Calculated properties

We ran Boltzmann equation in r²SCAN+rVV10 on InGeTe (R-3m) (remark: without scattering by electrons) and found that its max/min LTC anisotropy at 300 K (DFT-r2SCAN + BTE) is 7.87, its κ_lat along the lowest-conductivity axis (T = 300 K, BTE, r²SCAN) is 1.70 W/(m K) and its isotropically averaged lattice contribution to the thermal conductivity at 300 K (vdW-corrected r2SCAN) is 9.46 W/(m K).
We ran Boltzmann equation in r²SCAN+rVV10 on ordered HgSnSb₁.₅As₀.₅ (C2) (remark: without scattering by electrons; metallic, and in good metals electrons carry most of the heat; the lattice part leaves out scattering by electrons, so may be too high) and found that its max/min LTC anisotropy at 300 K (DFT-r2SCAN + BTE) is 1.17, its κ_lat along the lowest-conductivity axis (T = 300 K, BTE, r²SCAN) is 0.73 W/(m K) and its isotropically averaged lattice contribution to the thermal conductivity at 300 K (vdW-corrected r2SCAN) is 0.789 W/(m K).
When hafnium platinum carbide (Hf₆PtC₄) (Cmcm) is calculated with Boltzmann equation in r²SCAN (remark: without scattering by electrons; metallic, and in good metals electrons carry most of the heat; the lattice part leaves out scattering by electrons, so may be too high), the max/min LTC anisotropy at 300 K (DFT-r2SCAN + BTE) is 2.43, the κ_lat along the lowest-conductivity axis (T = 300 K, BTE, r²SCAN) is 8.40 W/(m K), the BTE-calculated mean phonon thermal conductivity κ_ph at 300 K using the r²SCAN functional is 13.86 W/(m K) and the direction-averaged κ_L (r2SCAN, 300 K, 50 nm grains) is 6.4 W/(m K).
When barium iron oxide (Ba₃Fe₂O₆) (I4/mmm) is calculated with Boltzmann equation in r²SCAN (remark: without scattering by spins), the max/min LTC anisotropy at 300 K (DFT-r2SCAN + BTE) is 1.44, the κ_lat along the lowest-conductivity axis (T = 300 K, BTE, r²SCAN) is 3.49 W/(m K) and the directionally averaged lattice contribution to the thermal conductivity at 300 K (DFT, r2SCAN) is 4.5 W/(m K).
When yttrium ruthenium oxide (Y₃RuO₆) (R-3) is calculated with Boltzmann equation in r²SCAN (remark: without scattering by spins), the max/min LTC anisotropy at 300 K (DFT-r2SCAN + BTE) is 1.34, the κ_lat along the lowest-conductivity axis (T = 300 K, BTE, r²SCAN) is 6.19 W/(m K), the BTE-calculated mean phonon thermal conductivity κ_ph at 300 K using the r²SCAN functional is 7.61 W/(m K) and the direction-averaged κ_L (r2SCAN, 300 K, 20 nm grains) is 2.78 W/(m K).
We ran Boltzmann equation in r²SCAN on BaSrCoN2 (C2/m) (remark: without scattering by spins) and found that its max/min LTC anisotropy at 300 K (DFT-r2SCAN + BTE) is 1.42, its κ_lat along the lowest-conductivity axis (T = 300 K, BTE, r²SCAN) is 1.90 W/(m K) and its directionally averaged lattice contribution to the thermal conductivity at 300 K (DFT, r2SCAN) is 2.27 W/(m K).
We ran Boltzmann equation in r²SCAN+rVV10 on In₂Mg₂TeS₄ (P-3m1) (remark: without scattering by electrons; metallic, and in good metals electrons carry most of the heat; the lattice part leaves out scattering by electrons, so may be too high) and found that its max/min LTC anisotropy at 300 K (DFT-r2SCAN + BTE) is 5.04, its κ_lat along the lowest-conductivity axis (T = 300 K, BTE, r²SCAN) is 1.45 W/(m K) and its isotropically averaged lattice contribution to the thermal conductivity at 300 K (vdW-corrected r2SCAN) is 5.34 W/(m K).
When gadolinium gallium oxide (Gd₃GaO₆) (Cmc2₁) is calculated with Boltzmann equation in r²SCAN (remark: without scattering by spins), the max/min LTC anisotropy at 300 K (DFT-r2SCAN + BTE) is 1.52, the κ_lat along the lowest-conductivity axis (T = 300 K, BTE, r²SCAN) is 4.05 W/(m K) and the directionally averaged lattice contribution to the thermal conductivity at 300 K (DFT, r2SCAN) is 5 W/(m K). When it is measured, the thermal conductivity is 3.2 W/(m K) (polycrystal, 98% dense, 295 K, laser flash).